{"compound": "tellurium", "space_group": "P2₁, no. 4", "experimental value": "Te (P3121): volume 33.99 Å³/atom (diffraction)", "method": "rev-vdW-DF2", "volume [Å³ per atom]": 36.4}
{"compound": "digallium pentatelluride", "space_group": "Cmc2₁, no. 36", "system": "ε_[100] = +1.6%, uniaxial", "method": "rev-vdW-DF2", "volume [Å³ per atom]": 32.2}
{"compound": "In4Te3", "space_group": "Pnnm", "experimental value": "volume 31.62 Å³/atom (diffraction)", "method": "r2SCAN", "volume [Å³ per atom]": 33.2}
{"compound": "CaCo₂Sn₇", "space_group": "I4/mmm, no. 139", "method": "r2SCAN+rVV10", "volume [Å³ per atom]": 21.7}
{"compound": "Cu3Se2", "space_group": "R32", "experimental value": "Cu3Se2 (P-421m): volume 17.54 Å³/atom (diffraction)", "method": "PET-MAD-S 1.6 (machine-learned potential)", "volume [Å³ per atom]": 16.8}
{"compound": "Fe2Pt3Ni2", "space_group": "Cm", "method": "PBEsol", "volume [Å³ per atom]": 12.9}
{"compound": "cobalt digermanide", "space_group": "Cmce, no. 64", "method": "HISS", "volume [Å³ per atom]": 13.6}
{"compound": "SrIr2O6", "space_group": "P-31m", "system": "+2.25% uniaxial strain along [0001]", "method": "r2SCAN", "volume [Å³ per atom]": 14.3}